Simulation summary

Crystal; Symmetry; Case; Functional; Remark; Result; measured
LaNiO3; R-3c; -; DFT-HSE06; -; cell volume per atom 11 Å³/atom; volume = 11.25 Å³/atom (diffraction)
tetragonal LuMn2Sn2; I4/mmm; -; DFT-r2SCAN; not the ground state; net magnetization 1.6 μB per atom; -
C18H10Te2; P21/c; -; DFT (LDA); -; me* 6.10 m_e; -
orthorhombic V2TiReS8; Pmm2; Pmm2 configuration, 57% heteroatomic pairs; r2SCAN+D3(BJ); -; "a 3.172 Å; b-axis length 12.05 Å; cell parameter along the c axis 5.522 Å; crystallographic density Dx 4.661 g/cm^3; mean nearest-neighbor separation 2.357 Å"; -